DFT results

formula & space group & theory & result & experimental value \\
\hline
RbK4F5 & C2/m & DFT-r2SCAN & electron effective mass 0.53 m₀ & - \\
β-Mg3As2 & - & PET-OMAD-S (machine-learned potential) & cell volume per atom 21.0 Å³ per atom & Mg3As2 (Pn-3m): volume = 22.70 Å³/atom (diffraction) \\